DFT results

Ga3BN3As (P3m1)
functional: hybrid DFT (HSE06)
lowest optical phonon frequency at Γ (imaginary shown as negative): 50.01 cm-1

orthorhombic ordered Hg0.75Zn0.25Se (Amm2, #38), pressure: 2 GPa
functional: PET-OMat-S (machine-learned potential)
lowest optical phonon frequency at Γ (imaginary shown as negative): 15.00 cm-1

Al5As4Sb (I-4m2)
functional: DFT (r2SCAN)
remark: doubtful
directionally averaged hole effective mass (harmonic mean): 0.279 m_e

tetragonal IrPt3Si2 (P-4m2, #115)
functional: hybrid DFT (HSE06)
mean atomic volume: 15 Å³ per atom

orthorhombic AuNa2KSe2 (Pnnm, #58)
functional: DFT (r2SCAN)
E_f: -1.0 eV/atom

tetragonal CdSiP2 (I-42d, #122), +1.5% [100] uniaxial strain, lateral dimensions fixed
functional: DD-PBE0
calculated band gap Eg: 1.9 eV
experimental value: unstrained CdSiP2 (chalcopyrite, I-42d): band gap 2.2 eV (298 K)

stannite-type SnCdCu2Se4, +3% strain applied along the [001] axis
functional: DFT (PBEsol)
E_strain: 2.513 meV atom⁻¹
uniaxial tensile stress (negative in compression): 1.165 GPa

trigonal CV2 (P-3m1, #164), +2.4% strain applied along the [11-20] axis
functional: rVV10
mean atomic volume: 11 Å³ per atom
experimental value: unstrained CV2 (Pbcn): volume 10.99 Å³/atom (diffraction)

tetragonal ordered BeS0.5Te0.5 (I-42d, #122), +2.4% isotropic strain within the (001) plane
functional: DD-RSH-CAM
calculated band gap Eg: 3.1 eV

La2InCd (P4/mmm)
functional: SCAN+rVV10
E_f: -0.6 eV/atom

Mg2TiRh4In (P4/mmm)
functional: DFT (PBEsol)
bulk resistivity at room temperature: 7 micro-ohm cm

tetragonal GaMoTa (I4mm, #107)
functional: hybrid DFT (HSE06)
E_f: -0.3 eV/atom